First-principles data

With PBE+U, we obtain for tetragonal neodymium vanadate (remark: the highest of several in any direction) a LO phonon at Γ of 916 cm⁻¹.

With PBE+D3, we obtain for MgCu2 (No. 227) a formation energy of -0.13 eV per atom. When MgCu2 (Fd-3m) is measured, the formation enthalpy is -34.79 kJ/mol (powder, solution calorimetry in liquid aluminium).